Calculated properties

compound, symmetry, system, lab value, functional, remark, atomic volume [A^3/atom]
AuLuGe, P63mc, +1% uniaxial strain along [0001], unstrained AuLuGe (P63mc): volume = 19.68 Å³/atom (diffraction), PBE, -, 20.6
BC2N, Pmm2, -, -, SevenNet-0+D3(BJ) (machine-learned potential), -, 5.9
SnTiO4, Pnc2, -, -, PET-MAD-S 1.6 (machine-learned potential), -, 11.1
HgSnS2, P4/mmm, -, -, vdW-DF-C09, -, 22.0
ordered CsAuI1.5Cl1.5, Fmm2, -1.2% uniaxial strain along [001], -, PBE, -, 39.7
cubic strontium tin oxide, Pm-3m, -, SrSnO3 (Pnma): volume = 13.13 Å³/atom (diffraction), PBE, -, 13.9
HfSn3O8, P-4m2, -, -, CHGNet 0.3.0 (machine-learned potential), -, 11.7
ordered W0.75Mo0.25Te2, P-6m2, -1.5% biaxial strain in the (0001) plane, -, rev-vdW-DF2, -, 24.9
chalcopyrite lithium gallium ditelluride, -, -, -, r2SCAN, -, 30.0
SnGe2SiO8, P3, -, -, PBE, -, 18.9
tetragonal lanthanum oxide fluoride, P4/nmm, -, volume = 16.32 Å³/atom (diffraction), PBE, -, 16.3
gamma-InSe, R3m, -, -, LDA, -, 27.9
fcc titanium, -, -, Ti (P63/mmc): volume = 17.66 Å³/atom (diffraction), PET-OMat-S (machine-learned potential), -, 17.2
Sn2Au2AgIn, Immm, -, -, r2SCAN, -, 21.7
PtMnTe2, Pmma, -, -, r2SCAN, doubtful: it relaxed to a cell whose proportions differ from the given one's by over 8%, 22.8
VInO3, R3c, -, -, PET-OMat-S (machine-learned potential), -, 11.9
α-germanium monotelluride, R3m, -, GeTe (Fm-3m): volume = 27.16 Å³/atom (diffraction), PBE, -, 27.9
WV2TiN4, Pmm2, +1.6% biaxial strain in the (001) plane, -, GFN1-xTB (tight binding), -, 8.3
Al2Ti4CN, P-3m1, -, -, PBE, -, 13.6
ordered AlAs0.25Sb0.75, P-43m, -, -, PBEsol, -, 27.5
B2 AlIr, Pm-3m, -, -, revTPSS, -, 13.4
Pb2ZrGeO6, Amm2, -, -, SevenNet-l3i5 (machine-learned potential), -, 14.5
YLa5O9, R3, +1.2% biaxial strain in the (0001) plane, -, PBE, -, 16.3
ordered Ge0.1875Si0.8125, Cm, +0.8% biaxial strain in the (001) plane, -, GFN1-xTB (tight binding), -, 22.6
BaSrO2, P4/mmm, at 12 GPa, -, PBE, -, 18.0
Ni3Cr, R-3m, -1.2% biaxial strain in the (0001) plane, -, PET-OMat-S (machine-learned potential), -, 10.7
β-tin(II) selenide, Cmcm, -, SnSe (Fm-3m): volume = 27.27 Å³/atom (diffraction), LDA, -, 24.7
sodium metagermanate, Cmc21, +2.25% biaxial strain in the (001) plane, unstrained Na2GeO3 (Cmc21): volume = 13.78 Å³/atom (diffraction), PBE, -, 15.0
ordered Mg0.5Cd0.5SnO3, R3, -0.5% biaxial strain in the (0001) plane, -, PBEsol, -, 12.1
ordered Ta0.5Nb0.5MoCo4, P3m1, +1% uniaxial strain along [1-100], -, MACE-MPA-0 (machine-learned potential), -, 12.6
HfV2TiSi4, R3m, -, -, PBEsol, -, 14.7
WMo, Cmme, +2% biaxial strain in the (010) plane, -, r2SCAN, -, 16.1